Computed values

Within r2SCAN, AgCuCdSiTe4 in I-4, No. 82 is found to have a r2SCAN-BTE κ_l ∥ a at 300 K of 2.20 W/(m K), a b-axis κ_l at T = 300 K obtained by solving the BTE with the r²SCAN functional of 2.20 W/(m K), a lattice contribution to the c-axis thermal conductivity at 300 K from Boltzmann transport theory at the r2SCAN level of 1.89 W/(m K), a thermal-conductivity-weighted median phonon mean free path at 300 K from r2SCAN BTE calculations of 91.8 nm, an isotope-pure κ_ph at T = 300 K, averaged over directions (BTE, r2SCAN) of 2.12 W/(m K) and a four-phonon scattering fraction for heat-carrying modes at 300 K from the Boltzmann transport equation with r2SCAN of 18.5 %.

Within r2SCAN, BaCu2GeS4 in P3121 is found to have a r2SCAN-BTE κ_l ∥ a at 300 K of 1.86 W/(m K), a b-axis κ_l at T = 300 K obtained by solving the BTE with the r²SCAN functional of 1.86 W/(m K), a lattice contribution to the c-axis thermal conductivity at 300 K from Boltzmann transport theory at the r2SCAN level of 1.76 W/(m K), a thermal-conductivity-weighted median phonon mean free path at 300 K from r2SCAN BTE calculations of 59.3 nm, an isotope-pure κ_ph at T = 300 K, averaged over directions (BTE, r2SCAN) of 1.83 W/(m K) and a four-phonon scattering fraction for heat-carrying modes at 300 K from the Boltzmann transport equation with r2SCAN of 7.2 %.

Within r2SCAN, Dy3CrO6 in R-3, No. 148 (remark: without scattering by spins) is found to have a r2SCAN-BTE κ_l ∥ a at 300 K of 12.95 W/(m K), a b-axis κ_l at T = 300 K obtained by solving the BTE with the r²SCAN functional of 12.95 W/(m K), a lattice contribution to the c-axis thermal conductivity at 300 K from Boltzmann transport theory at the r2SCAN level of 10.43 W/(m K), an isotope-pure κ_ph at T = 300 K, averaged over directions (BTE, r2SCAN) of 12.15 W/(m K) and a lattice thermal conductivity along the most conductive direction at 300 K (BTE, r2SCAN) of 12.95 W/(m K).

Within r2SCAN, Si2BP in I-42d is found to have a r2SCAN-BTE κ_l ∥ a at 300 K of 161.36 W/(m K), a b-axis κ_l at T = 300 K obtained by solving the BTE with the r²SCAN functional of 161.36 W/(m K), a lattice contribution to the c-axis thermal conductivity at 300 K from Boltzmann transport theory at the r2SCAN level of 164.96 W/(m K), a thermal-conductivity-weighted median phonon mean free path at 300 K from r2SCAN BTE calculations of 462.3 nm, an isotope-pure κ_ph at T = 300 K, averaged over directions (BTE, r2SCAN) of 173.27 W/(m K) and a four-phonon scattering fraction for heat-carrying modes at 300 K from the Boltzmann transport equation with r2SCAN of 4.0 %.

chalcopyrite MgGeP2 was studied in r2SCAN, where its r2SCAN-BTE κ_l ∥ a at 300 K equals 22.57 W/(m K), its b-axis κ_l at T = 300 K obtained by solving the BTE with the r²SCAN functional equals 22.57 W/(m K), its lattice contribution to the c-axis thermal conductivity at 300 K from Boltzmann transport theory at the r2SCAN level equals 25.86 W/(m K), its thermal-conductivity-weighted median phonon mean free path at 300 K from r2SCAN BTE calculations equals 197.0 nm, its isotope-pure κ_ph at T = 300 K, averaged over directions (BTE, r2SCAN) equals 24.99 W/(m K) and its four-phonon scattering fraction for heat-carrying modes at 300 K from the Boltzmann transport equation with r2SCAN equals 6.4 %.

Within r2SCAN, Ag2GaBS4 in I-4, No. 82 is found to have a r2SCAN-BTE κ_l ∥ a at 300 K of 1.01 W/(m K), a b-axis κ_l at T = 300 K obtained by solving the BTE with the r²SCAN functional of 1.01 W/(m K), a lattice contribution to the c-axis thermal conductivity at 300 K from Boltzmann transport theory at the r2SCAN level of 0.77 W/(m K), a thermal-conductivity-weighted median phonon mean free path at 300 K from r2SCAN BTE calculations of 6.7 nm, an isotope-pure κ_ph at T = 300 K, averaged over directions (BTE, r2SCAN) of 0.94 W/(m K) and a four-phonon scattering fraction for heat-carrying modes at 300 K from the Boltzmann transport equation with r2SCAN of 27.0 %.

Within r2SCAN, GaThSbO6 in P312, No. 149 is found to have a r2SCAN-BTE κ_l ∥ a at 300 K of 9.93 W/(m K), a b-axis κ_l at T = 300 K obtained by solving the BTE with the r²SCAN functional of 9.93 W/(m K), a lattice contribution to the c-axis thermal conductivity at 300 K from Boltzmann transport theory at the r2SCAN level of 10.05 W/(m K), a thermal-conductivity-weighted median phonon mean free path at 300 K from r2SCAN BTE calculations of 59.3 nm, an isotope-pure κ_ph at T = 300 K, averaged over directions (BTE, r2SCAN) of 9.99 W/(m K) and a four-phonon scattering fraction for heat-carrying modes at 300 K from the Boltzmann transport equation with r2SCAN of 2.6 %.

AuSc3O6 in P-1 was studied in r2SCAN, where its r2SCAN-BTE κ_l ∥ a at 300 K equals 9.01 W/(m K), its b-axis κ_l at T = 300 K obtained by solving the BTE with the r²SCAN functional equals 8.01 W/(m K), its lattice contribution to the c-axis thermal conductivity at 300 K from Boltzmann transport theory at the r2SCAN level equals 5.75 W/(m K), its thermal-conductivity-weighted median phonon mean free path at 300 K from r2SCAN BTE calculations equals 40.4 nm, its isotope-pure κ_ph at T = 300 K, averaged over directions (BTE, r2SCAN) equals 7.48 W/(m K) and its four-phonon scattering fraction for heat-carrying modes at 300 K from the Boltzmann transport equation with r2SCAN equals 5.2 %.

Within r2SCAN, MgS in F-43m, No. 216 is found to have a r2SCAN-BTE κ_l ∥ a at 300 K of 43.29 W/(m K), a b-axis κ_l at T = 300 K obtained by solving the BTE with the r²SCAN functional of 43.29 W/(m K), a lattice contribution to the c-axis thermal conductivity at 300 K from Boltzmann transport theory at the r2SCAN level of 43.29 W/(m K), a thermal-conductivity-weighted median phonon mean free path at 300 K from r2SCAN BTE calculations of 65.5 nm, an isotope-pure κ_ph at T = 300 K, averaged over directions (BTE, r2SCAN) of 45.95 W/(m K) and a four-phonon scattering fraction for heat-carrying modes at 300 K from the Boltzmann transport equation with r2SCAN of 11.8 %.

Within r²SCAN+rVV10, CdZnSeS in R3m is found to have a r2SCAN-BTE κ_l ∥ a at 300 K of 10.07 W/(m K), a b-axis κ_l at T = 300 K obtained by solving the BTE with the r²SCAN functional of 10.07 W/(m K), a lattice contribution to the c-axis thermal conductivity at 300 K from Boltzmann transport theory at the r2SCAN level of 8.99 W/(m K), a thermal-conductivity-weighted median phonon mean free path at 300 K from r2SCAN BTE calculations of 92.3 nm, an isotope-pure κ_ph at T = 300 K, averaged over directions (BTE, r2SCAN) of 10.09 W/(m K) and a four-phonon scattering fraction for heat-carrying modes at 300 K from the Boltzmann transport equation with r2SCAN of 22.4 %.

SrLaCuS3 in Pnma, No. 62 was studied in r2SCAN, where its r2SCAN-BTE κ_l ∥ a at 300 K equals 2.15 W/(m K), its b-axis κ_l at T = 300 K obtained by solving the BTE with the r²SCAN functional equals 2.78 W/(m K), its lattice contribution to the c-axis thermal conductivity at 300 K from Boltzmann transport theory at the r2SCAN level equals 2.01 W/(m K), its thermal-conductivity-weighted median phonon mean free path at 300 K from r2SCAN BTE calculations equals 25.8 nm, its isotope-pure κ_ph at T = 300 K, averaged over directions (BTE, r2SCAN) equals 2.32 W/(m K) and its four-phonon scattering fraction for heat-carrying modes at 300 K from the Boltzmann transport equation with r2SCAN equals 6.4 %.

NaCl-type BaTe was studied in r2SCAN, where its r2SCAN-BTE κ_l ∥ a at 300 K equals 8.36 W/(m K), its b-axis κ_l at T = 300 K obtained by solving the BTE with the r²SCAN functional equals 8.36 W/(m K), its lattice contribution to the c-axis thermal conductivity at 300 K from Boltzmann transport theory at the r2SCAN level equals 8.36 W/(m K), its thermal-conductivity-weighted median phonon mean free path at 300 K from r2SCAN BTE calculations equals 38.3 nm, its isotope-pure κ_ph at T = 300 K, averaged over directions (BTE, r2SCAN) equals 8.58 W/(m K) and its proportion of the scattering of heat-conducting phonons due to four-phonon processes at 300 K with the r²SCAN meta-GGA equals 21.7 %.

Within r2SCAN, chalcopyrite ZnSiAs2 is found to have a r2SCAN-BTE κ_l ∥ a at 300 K of 22.66 W/(m K), a b-axis κ_l at T = 300 K obtained by solving the BTE with the r²SCAN functional of 22.66 W/(m K), a lattice contribution to the c-axis thermal conductivity at 300 K from Boltzmann transport theory at the r2SCAN level of 20.84 W/(m K), a thermal-conductivity-weighted median phonon mean free path at 300 K from r2SCAN BTE calculations of 256.0 nm, an isotope-pure κ_ph at T = 300 K, averaged over directions (BTE, r2SCAN) of 22.94 W/(m K) and a four-phonon scattering fraction for heat-carrying modes at 300 K from the Boltzmann transport equation with r2SCAN of 9.5 %. Experiment gives it a thermal conductivity of 14 W/(m K) (300 K) and a thermal conductivity of 14 W/(m K) (298 K).

InAl2F9 in P321 was studied in r2SCAN, where its r2SCAN-BTE κ_l ∥ a at 300 K equals 3.24 W/(m K), its b-axis κ_l at T = 300 K obtained by solving the BTE with the r²SCAN functional equals 3.24 W/(m K), its lattice contribution to the c-axis thermal conductivity at 300 K from Boltzmann transport theory at the r2SCAN level equals 5.20 W/(m K), its thermal-conductivity-weighted median phonon mean free path at 300 K from r2SCAN BTE calculations equals 14.7 nm, its isotope-pure κ_ph at T = 300 K, averaged over directions (BTE, r2SCAN) equals 3.90 W/(m K) and its four-phonon scattering fraction for heat-carrying modes at 300 K from the Boltzmann transport equation with r2SCAN equals 10.0 %.

SrBi2O6 in P-31m, No. 162 was studied in r²SCAN+rVV10, where its r2SCAN-BTE κ_l ∥ a at 300 K equals 7.62 W/(m K), its b-axis κ_l at T = 300 K obtained by solving the BTE with the r²SCAN functional equals 7.62 W/(m K), its lattice contribution to the c-axis thermal conductivity at 300 K from Boltzmann transport theory at the r2SCAN level equals 4.16 W/(m K), its thermal-conductivity-weighted median phonon mean free path at 300 K from r2SCAN BTE calculations equals 39.0 nm, its isotope-pure κ_ph at T = 300 K, averaged over directions (BTE, r2SCAN) equals 6.47 W/(m K) and its four-phonon scattering fraction for heat-carrying modes at 300 K from the Boltzmann transport equation with r2SCAN equals 4.6 %.

CrOF in Pmmn was studied in r²SCAN+rVV10 (remark: without scattering by spins), where its r2SCAN-BTE κ_l ∥ a at 300 K equals 91.18 W/(m K), its b-axis κ_l at T = 300 K obtained by solving the BTE with the r²SCAN functional equals 45.84 W/(m K), its lattice contribution to the c-axis thermal conductivity at 300 K from Boltzmann transport theory at the r2SCAN level equals 6.41 W/(m K), its isotope-pure κ_ph at T = 300 K, averaged over directions (BTE, r2SCAN) equals 48.29 W/(m K) and its κ_lat along the highest-conductivity axis (T = 300 K, r2SCAN+rVV10) equals 91.2 W/(m K).